Simulation summary

V7Nb6 (space group R-3m, No. 166); r²SCAN; density 7.43 g/cm³; energy above competing phases 27 meV/atom; cohesive energy 5.51 eV/atom; states at Fermi level 1.17 per eV per atom
cubic pyrochlore Y2Ge2O7, Rh_Ge center; r2SCAN, against HSE06's band edges; defect's donor level, below the conduction-band bottom 3.45 eV; defect's acceptor level, above the valence-band top 2.61 eV; defect's deepest level, from the nearer band edge 2.58 eV
Sn15Fe48Sc (space group Fmm2, No. 42); r²SCAN; magnetic moment 2.0 μB/atom
(001) LiKTe surface (space group P4/nmm, No. 129); r²SCAN; semilocal ionisation energy 3.26 eV; semilocal electron affinity 0.05 eV
(130) Ti4GeN2 surface (space group Cmcm, No. 63); RPBE; adsorption energy of H by RPBE -1.078 eV
(210) CrMo24W7 surface (space group Fm-3m, No. 225), spin-paired calculation; r²SCAN; surface energy 3.5 J/m2
Nb2Cu3O8 (space group P-1, No. 2); harmonic phonons (r2SCAN, with PBEsol+U's Born charges); lowest optical phonon at Γ (negative if imaginary) by r2SCAN 108 cm⁻¹; highest phonon at Γ without the LO shift by r2SCAN 796 cm⁻¹; lowest phonon among the waves that double the cell (negative if imaginary) by r2SCAN 70 cm⁻¹; most imaginary phonon (negative, or 0 if there is none) by r2SCAN 0 cm⁻¹; top of the phonon spectrum by r2SCAN 844 cm⁻¹; mean phonon frequency by r2SCAN 354 cm⁻¹ [expt.: highest zone-centre phonon 886 cm⁻¹ (powder, 295 K, Raman)]
(010) MoTa2Ti surface (space group Immm, No. 71); r²SCAN; work function 4.7 eV